C18H12F4 (P-1): theory against experiment

Volume. Calculations give 9.68 Å³/atom with r²SCAN+rVV10, 9.87 Å³/atom with r²SCAN+D3(BJ), 10.21 Å³/atom with HSE06+D3(BJ) and 10.1 Å³/atom with HSE06+D3. Measurements give 10.41 Å³/atom (183 K, diffraction).